First-principles data

| formula | space group | system | method | remark | calculated band gap Eg [eV] | observed |
|---|---|---|---|---|---|---|
| NaMoTl2F6 | Fm-3m | - | MS1 | - | 1.6 | - |
| C12H12Se4 | C2/m | at 4.5 GPa | HISS+SOC | - | 2.2 | - |
| Ni2Pd4Cu3Sn3 | P3m1 | - | rVV10 | - | 0.0 | - |
| ScTeCl | Pmmn | - | DFT (PBEsol) | - | 0.4 | - |
| Zr2TiWSi4 | Pm | +0.75% biaxial strain in the (001) plane | SCAN | - | 0.0 | - |
| La6Mn2InGaS14 | P3 | collinear AFM, moments changing sign from one (0001) plane to the next | DFT (PBEsol) | - | 1.0 | - |
| iodine pentafluoride (IF5) | Cmc21 | at a pressure of 4 GPa | CAM-B3LYP | - | 9.2 | - |
| La3FeO6 | Cmc21 | spin polarization neglected | HSE06 hybrid DFT | - | 0.0 | - |
| BaIrGeO6 | P312 | +1% biaxial strain in the (0001) plane | HSE06 hybrid DFT | doubtful | 1.1 | - |
| C16H8N2 | P-1 | at a pressure of 4 GPa | HSE06+D3 | - | 1.8 | - |
| C6H6S6 | P21/c | - | TASK | - | 3.1 | - |
| TiOsFeAl | F-43m | +3.6% biaxial strain in (001), no Poisson relaxation | r2SCAN meta-GGA | doubtful | 0.0 | - |
| Ru3Co3Ni | I4mm | -4.5% biaxial strain in (001), no Poisson relaxation | DFT (PBEsol) | - | 0.0 | - |
| Ba3FeTa2O9 | P-3m1 | under biaxial strain of -1.5% in the (0001) plane | DFT (PBEsol) | - | 0.0 | - |
| bromine (Br) | I4/m | - | rev-vdW-DF2 | doubtful: this method may have relaxed the cell to another structure than the given one | 1.0 | - |
| Ti2Pt6B | Fm-3m | - | WC | - | 0.0 | - |
| Ta4VCr5 | P4/mmm | - | HSE06 hybrid DFT | - | 0.0 | - |
| La4Zn2Mg | R-3m | same cell size and shape as La4Zn2Al | HSE06 hybrid DFT | - | 0.0 | - |
| MgHgS2 | P3m1 | - | DD-r2SCANH | - | 2.2 | - |
| C5H6N2O4 | P-1 | at 1.5 GPa | HSE06+D3 | - | 4.9 | - |
| BaAgAuSiTe3Se | P1 | - | GW (G0W0 from PBE) | - | 1.0 | - |
| lithium orthovanadate (Li3VO4) | P2/c | - | HSE06 hybrid DFT | - | 3.8 | Li3VO4 (Pmn21): optical gap = 3.87 eV (single crystal, UV-visible transmission edge) |
| MoRu6Co3 | P3m1 | +2% biaxial strain in the (10-10) plane | HSE06 hybrid DFT | - | 0.0 | - |
| tantalum diselenide (TaSe2) | Fmm2 | +2% biaxial strain in (010), no Poisson relaxation | HSE06+D3(BJ) | - | 0.0 | unstrained TaSe2 (phase not stated): band gap = 0 eV (a metal, no gap) |